* PTc3 in #121: DFT-r2SCAN mean atomic volume 13.6 Å³ per atom
* BaNiH4 in Cmcm: DFT-r2SCAN mean atomic volume 11.5 Å³ per atom
* Sc2Ru in I4/mcm: DFT-r2SCAN mean atomic volume 19.8 Å³ per atom
* AlB6O18ScSr6 in #148: DFT-r2SCAN mean atomic volume 11.8 Å³ per atom
* AlDyPt in #62: DFT-r2SCAN mean atomic volume 19.4 Å³ per atom
* CoPu3 in #63: DFT-r2SCAN mean atomic volume 23.5 Å³ per atom [measured: volume = 21.98 Å³/atom (diffraction)]
* Al7Hf6 in #166: DFT-r2SCAN mean atomic volume 18.1 Å³ per atom
* Ba4Nd4Cu4MnTi3O22 in P4mm: r2SCAN+U mean atomic volume 12.6 Å³ per atom
* cubic rubidium selenide: DFT-r2SCAN mean atomic volume 43.5 Å³ per atom [measured: volume = 42.97 Å³/atom (diffraction)]
* Ta2MoOs in F-43m: DFT-r2SCAN mean atomic volume 16.2 Å³ per atom
* HfTe4Tl4 in #148: r2SCAN+rVV10 mean atomic volume 32.6 Å³ per atom
* Se4Sn3 in #166: r2SCAN+rVV10 mean atomic volume 26.6 Å³ per atom
* OSiTi3 in #63: DFT-r2SCAN mean atomic volume 13.0 Å³ per atom
* CaH6NaNi in #216: DFT-r2SCAN mean atomic volume 9.3 Å³ per atom
* CaN2Sn in #115, NSP calculation: DFT-r2SCAN mean atomic volume 16.5 Å³ per atom
* 2H-copper(I) aluminate: DFT-r2SCAN mean atomic volume 9.9 Å³ per atom [measured: volume = 9.99 Å³/atom (diffraction)]
* CaP2 in #33: DFT-r2SCAN mean atomic volume 25.1 Å³ per atom
* Ge3La4 in #220: r2SCAN+rVV10 mean atomic volume 29.2 Å³ per atom
* Gd3Os in #62: DFT-r2SCAN mean atomic volume 27.3 Å³ per atom
* Bi14CrO24 in P1: DFT-r2SCAN mean atomic volume 16.8 Å³ per atom
* popovite (As2Cu5O10): HSEsol mean atomic volume 11.3 Å³ per atom
* iron(II) aluminate in #227: DFT-r2SCAN mean atomic volume 9.6 Å³ per atom [measured: volume = 9.69 Å³/atom (diffraction)]
* Sr2La2MgMnO8 in Pmm2: DFT-r2SCAN mean atomic volume 13.2 Å³ per atom
* AlFeSi2 in #64: DFT-r2SCAN mean atomic volume 12.8 Å³ per atom